Simulation summary

Compound & Symmetry & System & expt. & Theory & Remark & Electron affinity [eV] \\
\hline
BiInO3 & R3c & (11-20) surface, 11.7 Å film & - & r2SCAN+D3(BJ) & - & 3.46 \\
AgBS$_{2}$(001) surface & C2/c, #15 & 4.6 Å thick film & - & hybrid DFT (HSE06) & - & 3.04 \\
HgZn2Se2Te & P3m1 & (11-20) surface, 4.2 Å film & - & DFT-PBEsol & - & 3.68 \\
Zn3S2Te & Imm2 & (100) surface, 9.9 Å film & - & HSEsol & - & 3.31 \\
Sc$_{5}$Ga$_{2}$N$_{7}$(001) surface & C2/m, #12 & 13.7 Å thick film & - & DFT (LDA) & - & 3.08 \\
AgAuAl$_{2}$O$_{4}$(11$\bar{2}$0) surface & P$\bar{6}$m2, #187 & 7.2 Å thick film & - & mBEEF & - & 3.81 \\
CdCN$_{2}$(11$\bar{2}$0) surface & R$\bar{3}$m, #166 & 8.8 Å thick film & - & DFT-PBEsol & - & 2.81 \\
ScOCl & - & sheet & - & DFT (r2SCAN) & - & 3.91 \\
VSe2H & - & sheet & - & DFT (LDA) & - & 4.63 \\
Pb$_{3}$Sn$_{2}$S$_{3}$Se$_{2}$(110) surface & I4mm, #107 & 11.8 Å thick film & - & hybrid DFT (HSE06) & - & 2.98 \\
AlNbO$_{4}$(010) surface & P2$_{1}$2$_{1}$2, #18 & 7.4 Å thick film & - & hybrid DFT (HSE06) & - & 3.58 \\
In$_{2}$GaAs$_{3}$(100) surface & Cmc2$_{1}$, #36 & 12.3 Å thick film & - & DFT (r2SCAN) & - & 4.03 \\
Cs$_{2}$CaCd$_{2}$S$_{4}$(010) surface & C2/m, #12 & 8.4 Å thick film & - & HSE12 & - & 2.26 \\
LuScS2Br2 & Pmm2 & sheet, 1 layer & - & r2SCAN+D3(BJ) & doubtful & 4.43 \\
ZrSe$_{2}$(100) surface & Pca2$_{1}$, #29 & 13.3 Å thick film & ZrSe2 (P-3m1): electron affinity 5.02 eV ((001) face, photoemission threshold minus known band gap) & rev-vdW-DF2 & - & 3.55 \\
Ga$_{6}$Se$_{5}$S & Cm, #8 & sheet, 1 monolayer & - & DFT (LDA) & doubtful & 4.15 \\